Q: What does HSE06 give for Tl2AgVS4 (Fddd, no. 70)?
A: The theoretical band gap is 2.03 eV.

Task: estimate the PBE result for LuSi2 (I41/amd, no. 141).
Answer: density 6.89 g/cm³, energy above competing phases 61 meV/atom, cohesive energy 4.91 eV/atom and states at Fermi level 0.41 per eV per atom
In experiments on LuSi2 (phase not stated), the density is 7.81 g/cm³ (X-ray density).

Task: estimate the r²SCAN+rVV10 result for K2NiF4-type Ba2SnO4.
Answer: theoretical band gap 3.51 eV

Q: What does PBE give for ErIr3B (Pm-3m, no. 221)?
A: The shear modulus is 111.3 GPa and the Young's modulus is 287 GPa.

Q: What does PBE give for K2PdCl6 (Fm-3m, no. 225)?
A: The formation energy is -1.20 eV per atom.
In the lab, it shows a formation enthalpy of -1187 kJ/mol, or -1.367 eV/atom (single crystal, 298 K).

Q: What does PBE give for U2As3 (P4/nmm)?
A: The theoretical band gap is 0.00 eV.

Q: What does r2SCAN give for LiYNiSi (F-43m, no. 216)?
A: The formation energy is -0.54 eV per atom.

Task: estimate the the learned potential PET-OMATPES result for ThCo2Be2 (I4/mmm, no. 139).
Answer: height above the crystal of the lowest other structure found, in a learned potential at its own relaxed structures 42 meV per atom

Task: estimate the LDA against the same mixture result for Bi3ThO4F5 (P21/m) (compare: mixture).
Answer: energy in LDA above the mixture of its competing phases 32 meV per atom

Task: estimate the PBE result for PbPtF6 (R-3, no. 148).
Answer: formation energy -1.77 eV per atom

Task: estimate the PBE result for LuRuB2 (Pnma, no. 62).
Answer: volume 12.0 Å³ per atom
When LuRuB2 (Pnma) is measured, the volume is 11.93 Å³/atom (diffraction).

Q: What does HSE06 give for PdCl2 (P21/c, no. 14)?
A: The theoretical band gap is 1.76 eV.

Task: estimate the r2SCAN result for LaCrSiN (P4/nmm, no. 129).
Answer: density 5.74 g/cm³, cohesive energy 5.14 eV/atom and states at Fermi level 0.31 per eV per atom

Q: What does HSE06 give for double perovskite Cs2NaScF6?
A: The theoretical least direct gap is 9.43 eV, the density is 4.21 g/cm³ and the energy above competing phases is -28 meV/atom.

Q: What does PBE give for chalcopyrite CuAlSe2 (I-42d, no. 122)?
A: The density is 4.64 g/cm³, the energy above competing phases is -47 meV/atom and the cohesive energy is 3.68 eV/atom.
In the lab, it shows a density of 4.7 g/cm³ (chalcopyrite).

Task: estimate the PBE result for Ho3Au3Sb4 (I-43d, no. 220).
Answer: formation energy -0.81 eV per atom

Q: What does r2SCAN give for Lu2YHg3 (P-3m1, no. 164)?
A: The net magnetic moment is 0.00 μB per atom.

Task: estimate the r2SCAN result for Na2RuO4 (Fd-3m).
Answer: formation energy -1.41 eV per atom

Task: estimate the r2SCAN result for Th3CoNi2Al3 (P-62m, no. 189).
Answer: bulk modulus 109 GPa

Q: What does HSE06 give for Li2LuYTe4 (R-3m, no. 166)?
A: The net magnetic moment is 0.00 μB per atom.

Task: estimate the r²SCAN+rVV10 result for Ta3CN (P63mc).
Answer: formation energy -0.89 eV per atom

Task: estimate the r2SCAN result for libethenite (Cu2(PO4)(OH)).
Answer: largest atomic moment 0.70 μB, magnetisation 0.00 T and lead of parallel spins over the best other order -21 meV per magnetic atom

Task: estimate the r²SCAN with spin-orbit coupling in second variation result for TaCo2Ir (P4/mmm, no. 123).
Answer: orbital moment of the most magnetic atom in r2SCAN 0.035 μB

Q: What does r2SCAN give for Rb3K7Cd3O8 (Cm, no. 8)?
A: The volume is 20.4 Å³ per atom.